{"formula": "hexagonal CuSe", "xc": "HSEsol", "calculated VBM–CBM gap [eV]": 0.0}
{"formula": "scheelite-type SrMoO₄", "case": "at the r2SCAN geometry", "xc": "DD-RSH-CAM with spin-orbit coupling", "calculated VBM–CBM gap [eV]": 7.0}
{"formula": "mixed-valence perovskite CsAuI₃", "case": "at the r2SCAN+rVV10 geometry", "xc": "QSGW", "calculated VBM–CBM gap [eV]": 1.2, "experimental value": "band gap 1.06 eV (powder, optical absorption edge)"}
{"formula": "KV₂O₄(IO₃)₃", "sg": "Ima2", "xc": "LAK", "calculated VBM–CBM gap [eV]": 2.0}